Computed values

PBEsol gives Ge3Si [P-6m2] (+2% [1-100] uniaxial strain) a mean transverse normal strain of -0.400 %. PW91 gives Mg3O8Zn5 [Pm] (uniaxial strain ∥ [001]: +2%, transverse dimensions constant) a hole effective mass (harmonic mean over directions) of 0.726 mₑ. PBE gives Co4GeSi3 [R3] (-1% [1-100] uniaxial strain) a cell volume per atom of 11 Å3/atom. TPSS gives Al3NPSb [P3m1] a mean density of states in a window of roughly ±0.2 eV centred on E_F of 0.246 states/eV per atom. LDA predicts that BrMn2Sb [R3m] (at the lattice parameters of Mn2AsBr) has a mean density of states in a window of roughly ±0.2 eV centred on E_F of 0.567 states/eV per atom, an average band velocity magnitude at E_F of 2.548 10⁵ m/s, a degree of spin polarisation around E_F of 37.15 % and a max. atomic spin moment m_s of 3.253 Bohr magnetons. r2SCAN gives InAl2As2Sb [Imm2] a calculated band gap of 0.9 eV. LDA predicts that trigonal Te [P3221] (-4.5% [1-100] uniaxial strain) has a cell volume per atom of 30 Å3/atom. Experiment gives unstrained Te (P3121) a volume of 33.99 Å³/atom (diffraction). PBEsol predicts that In6AsPO8 [P23] has a mass density of 5.457 g/cc, a mean distance to the closest neighbouring atom of 1.998 angstrom, a unit-cell parameter a of 6.548 angstrom and a ⟨d_NN⟩ (In site, 4-fold coordination) of 2.604 angstrom. PET-OMat-S (machine-learned potential) gives S8Sn3Ti [R-3m] (remark: without LO-TO splitting) a highest phonon wavenumber at q = 0 (without LO–TO splitting) of 317 cm^-1. rev-vdW-DF2 predicts that AgCdLi2 [F-43m] has a mean density of states in a window of roughly ±0.2 eV centred on E_F of 0.375 states/eV per atom and an average band velocity magnitude at E_F of 9.095 10⁵ m/s. PBEsol predicts that O6Sn2TiZr [Pmm2] has a cell volume per atom of 14 Å3/atom. rev-vdW-DF2 gives BiGaGe2Te5 [P3m1] (ordered, space group P3m1, 10% unlike pairs) a formation enthalpy of -0.1 eV/atom.